DFT results

| Formula | Symmetry | Theory | Volume [Å³/atom] | experiment |
|---|---|---|---|---|
| MgRhAg | P3m1 | r²SCAN | 15.7 | - |
| CuMnBr5 | C2/c | r²SCAN+U+rVV10 | 26.9 | - |
| orthorhombic NaTl2SnBr5 | Cmc21, orthorhombic | r²SCAN+rVV10 | 32.7 | - |
| CsNaZnH4 | P21/m | r²SCAN | 17.0 | - |
| Cu(O2)F | Pmn21 | r²SCAN | 10.3 | - |
| monoclinic (NH4)3(HSO4)(SO4) | C2, monoclinic | r²SCAN+rVV10 | 8.5 | (NH4)3(HSO4)(SO4) (P-1): volume = 8.55 Å³/atom (120 K, diffraction) |
| hexagonal Pd6GeSb2 | P-62m, hexagonal | r²SCAN | 16.7 | - |
| orthorhombic TaVRhPt | Pmmm, orthorhombic | r²SCAN | 14.9 | - |
| tetragonal MnPd2Cu | P4/mmm, tetragonal | r²SCAN | 14.0 | - |
| Tl2MgVCl6 | P21/c | r²SCAN+U | 24.6 | - |
| hexagonal MnGe (manganese monogermanide) | P6/mmm, hexagonal | r²SCAN | 15.2 | - |
| orthorhombic TaVB3 | Cmcm, orthorhombic | r²SCAN | 9.1 | - |
| tetragonal CrCo2InC | P4/mmm, tetragonal | r²SCAN | 11.8 | - |
| trigonal Sr3Mg2Au4Ga2 | P-3m1, trigonal | r²SCAN | 25.6 | - |
| LaNiAsN | P4/nmm | r²SCAN | 15.9 | - |
| hexagonal LaPt4Cu | P-6m2, hexagonal | r²SCAN | 18.1 | - |
| monoclinic La2PdPtCu | P21/m, monoclinic | r²SCAN | 22.9 | - |
| triclinic CsCeSn2Br8 | P-1, triclinic | r²SCAN+U | 40.2 | - |
| K2Ni2Mo3O12 | P21/c | r²SCAN+U | 15.4 | - |
| CaNi2O4 | Pnma | r²SCAN+U | 9.9 | - |
| orthorhombic Pt2B | Pnnm, orthorhombic | r²SCAN | 13.1 | - |
| monoclinic La8Mg2Zn | C2/m, monoclinic | r²SCAN | 33.4 | - |
| monoclinic Li2PuSn3Se6 | C2/m, monoclinic | r²SCAN+rVV10 | 24.9 | - |
| tetragonal Sc5BeAl4 | P4/mmm, tetragonal | r²SCAN | 18.6 | - |
| HfZr2Co4As4 | Pm | r²SCAN | 15.9 | - |
| monoclinic CaP7 | P21/c, monoclinic | r²SCAN | 20.6 | - |
| rhombohedral Hf3Cr2Mn7 | R-3m, rhombohedral | r²SCAN | 15.4 | - |
| tetragonal Ti4GaGe7 | I-4m2, tetragonal | r²SCAN | 15.9 | - |
| V2Ru5Si | Pbam | r²SCAN | 13.1 | - |
| monoclinic CsCuHgS2 | P2/c, monoclinic | r²SCAN+rVV10 | 26.5 | - |
| tetragonal YbHfRh2 | P4/mmm, tetragonal | r²SCAN | 18.3 | - |
| triclinic CuGaI2Br2 | P1, triclinic | r²SCAN+rVV10 | 31.8 | - |